{"compound": "In3GaSeS3", "space_group": "Pm, #6", "method": "HSE06", "computed smallest direct gap [eV]": 2.528}
{"compound": "Sr2Ag2AsPO8", "space_group": "Amm2, #38", "method": "DD-RSH-CAM", "computed smallest direct gap [eV]": 6.247}
{"compound": "SrSe", "space_group": "Fm-3m, #225", "system": "same cell size and shape as BaSe", "measured": "unstrained SrSe (Fm-3m): smallest direct gap 4.47 eV (single crystal, optical spectra)", "method": "B3PW91", "computed smallest direct gap [eV]": 3.499}
{"compound": "ZnS", "space_group": "P3m1, #156", "measured": "ZnS (sphalerite, F-43m): band gap 3.54 eV (298 K)", "method": "evGW0@PBEsol", "computed smallest direct gap [eV]": 3.524}
{"compound": "SrSbBiO6", "space_group": "P312, #149", "method": "r²SCAN", "computed smallest direct gap [eV]": 2.483}
{"compound": "KTlS3", "space_group": "Cmc21, #36", "system": "[001], [010] shear strain component = +2.25%", "method": "HSE06", "computed smallest direct gap [eV]": 1.820}
{"compound": "Cu2CdGeSeTe3", "space_group": "Cm", "method": "LAK", "computed smallest direct gap [eV]": 0.315}
{"compound": "Cu2HgSnSe3Te", "space_group": "Cm, #8", "system": "ε_biax = -1.5% in the (010) plane, all other strains zero", "method": "HSE06", "remark": "doubtful", "computed smallest direct gap [eV]": 0.387}